At the DFT-PBE level, ordered Ta<sub>0.5</sub>Nb<sub>0.5</sub>Co<sub>2</sub> in F-43m, No. 216 (+2% [001] uniaxial strain, lateral dimensions fixed) shows a magnetic moment of 0.18 μB per atom.
According to DFT-PBE, Fe<sub>2</sub>Pt<sub>3</sub>Ni<sub>3</sub> in P4mm, No. 99 has a magnetic moment of 1.17 μB per atom.
At the DFT-PBEsol level, CoMnP in P-62m (+0.75% uniaxial strain along [1-100]) shows a magnetic moment of 0.98 μB per atom. When unstrained CoMnP (Pnma) is measured, the saturation moment per atom is 1.01 μB (powder, magnetization).
According to DFT-r2SCAN, CuFe in P-6m2 (-2% biaxial strain in the (10-10) plane) has a magnetic moment of 1.39 μB per atom. As measured, unstrained CuFe (alloy, Fm-3m) has a saturation moment per atom of 1.162 μB (0 K, saturation magnetization).
At the PBE+U level, Eu<sub>3</sub>Mo<sub>2</sub>O<sub>9</sub> in R-3c, No. 167 shows a magnetic moment of 1.50 μB per atom.
According to DFT-PBEsol, MnCoF<sub>4</sub> in Cmmm, No. 65 (uniaxial [100] strain of -1.6%) has a magnetic moment of 0.33 μB per atom.
According to DFT-PBE, Ba<sub>2</sub>SnMnO<sub>6</sub> in P4/mmm, No. 123 (remark: not the ground state) has a magnetic moment of 0.30 μB per atom.
At the DFT (LDA) level, Co<sub>3</sub>NiSiGe in Pm, No. 6 shows a magnetic moment of 0.13 μB per atom.
According to PBE+U, SrNiInF<sub>7</sub> in C2/c, No. 15 has a magnetic moment of 0.20 μB per atom.
According to rev-vdW-DF2, Mn<sub>2</sub>PI in P3m1, No. 156 has a magnetic moment of 0.01 μB per atom.
At the DFT-PBEsol level, Sn<sub>2</sub>SbVO<sub>6</sub> in Pmm2, No. 25 (keeping the Pb<sub>2</sub>SbVO<sub>6</sub> lattice) shows a magnetic moment of 0.12 μB per atom.
At the DFT-PBEsol level, MnCo<sub>3</sub> in Pm-3m, No. 221 shows a magnetic moment of 0.30 μB per atom. Experiment gives Co0.75Mn0.25 (alloy, Fm-3m) a saturation moment per atom of 0.5 μB (magnetisation).
According to DFT-PBE, Ce<sub>2</sub>AsO<sub>2</sub> in I4/mmm, No. 139 has a magnetic moment of 0.17 μB per atom.
At the DFT-r2SCAN level, cobalt in Fm-3m, No. 225 (magnetic ordering: ferromagnetic) shows a magnetic moment of 1.81 μB per atom. Experimentally, Co (fcc, Fm-3m) has a saturation moment per atom of 1.8 μB.
At the DFT-PBE level, CoNiC2O6 in R-3 (+1.6% (10-10) biaxial strain, out-of-plane dimension fixed) shows a magnetic moment of 0.10 μB per atom.
At the DFT-r2SCAN level, Ag<sub>2</sub>Mn<sub>3</sub>BiO<sub>8</sub> in R-3m, No. 166 shows a magnetic moment of 0.71 μB per atom.
According to PW91, MnFe<sub>2</sub> in Fmmm, No. 69 (applied [001]–[100] shear of +1.5%) has a magnetic moment of 1.78 μB per atom.
At the DFT-PBEsol level, HfNbTi<sub>2</sub>O<sub>8</sub> in Cmm2, No. 35 shows a magnetic moment of 0.07 μB per atom.
At the DFT (LDA) level, LaTiO3 in P3m1 shows a magnetic moment of 0.17 μB per atom. As measured, LaTiO3 (phase not stated) has a saturation moment per atom of 0.0014 μB (4.2 K, weak ferromagnet).
According to DFT-PBE, a 2D sheet of iron telluride has a magnetic moment of 0.95 μB per atom.
At the DFT-r2SCAN level, MnReO<sub>5</sub> in Pnma, No. 62 shows a magnetic moment of 0.00 μB per atom.
At the PW91 level, TiV<sub>3</sub>O<sub>8</sub> in Pmm2, No. 25 shows a magnetic moment of 0.25 μB per atom.
According to DFT-PBEsol, ordered MnZr<sub>0.5</sub>Ti<sub>0.5</sub>O<sub>3</sub> in R3, No. 146 (remark: not the ground state) has a magnetic moment of 1.00 μB per atom.
At the DFT-PBE level, γ′-Fe<sub>4</sub>C shows a magnetic moment of 1.61 μB per atom.